formula	theory	mean atomic volume [Å3/atom]	experiment
R8 germanium	PET-OMat-S (machine-learned potential)	22	Ge (Fd-3m): volume = 22.64 Å³/atom (298 K, diffraction)